DFT results

Crystal	Space group	Case	Functional	Remark	Magnetization M [Bohr magnetons per atom]	lab value
Ni5Ag	P4/mmm	on the lattice of Ni5Cu	PBEsol	-	0.45	-
GaMnInF₆	#149	(0001) in-plane biaxial strain of -3%	HSE06	-	0.56	-
AgCoZr₄	#123	-	PBEsol+SOC	-	0.11	-
OsBaAsO₆	#149	-	HSE06	not the ground state	0.33	-
Zr₂FeLiO₆	#146	-	PBEsol	-	0.50	-
ZrCoNiSi2	I-4m2	-1% uniaxial strain along [001]	LAK	-	0.29	-
Ga₃Ni₄Mn	#166	-	r2SCAN	-	0.58	-
iron(II) oxide (FeO)	#63	-	SCAN+rVV10	-	0.00	-
NiCo₃	#221	pressure: 6 GPa	revTPSS	-	1.40	-
MoK₂F₅	#123	-	LDA	not the ground state	0.38	-
NiCo₂PtGe₂	#25	-	vdW-DF-cx	-	0.19	-
Ga₄Co₃Mn	#123	ε = +3% along [001], all other strain components zero	HISS	-	1.06	-
SnCr₂MnO₆	#146	-	HISS	-	0.10	-
Co₅W	#189	-	AM05	-	0.61	-
FeMoV₂	#225	with the lattice vectors of V₂CrFe	r2SCAN	-	0.00	-
GaAu₂Mn	#225	-	HSE06	-	1.11	-
Mg₃Ir₂Fe	#123	-	BEEF-vdW	not the ground state	0.47	-
Co₃Mo	#59	-	r2SCAN	-	0.50	-
InMn	#123	-	r2SCAN	-	1.89	-
Sr2NiI6	C2/m	-	HSE06	-	0.22	-
ZnMnGe	#129	-	PBEsol	not the ground state	0.61	-
Sb2CrO2Te3	I4/mmm	-	PBEsol	-	0.36	-
ilmenite nickel titanate	-	-	optB88-vdW	not the ground state	0.40	saturation moment per atom = 0.446 μB (in a saturating field, 1.5 K, pulsed-field magnetisation)
MnCo2Sn	Fm-3m	-3% uniaxial strain along [110]	LDA	-	1.25	unstrained MnCo2Sn (Fm-3m): saturation moment per atom = 1.27 μB (saturation magnetisation)
Co3AgC	Pm-3m	-	PBEsol	-	0.45	-
L12 Ni₃Cr	-	-	SCAN	-	0.56	-
InMn₂Hf₃	#65	with the lattice vectors of Hf₃Ti₂In	r2SCAN	-	0.91	-
Mn₂Hg₂CdO₅	#160	-	r2SCAN+rVV10	-	0.95	-
rhombohedral BiFeO3	R3c	-2% biaxial strain in the (10-10) plane	MS-B86bl	-	0.00	BiFeO3 (perovskite): saturation moment per atom = 0.01 μB (in a saturating field, 5 K, weak ferromagnetism of canted antiferromagnet, epitaxial film, SQUID magnetometry)
Y2ZnFe3	R-3m	-	r2SCAN	-	0.92	-
Sn₂Mn₂SrBaSb₂	#38	-	HISS	-	1.14	-
NiGeO₃	#148	-	r2SCAN	-	0.40	-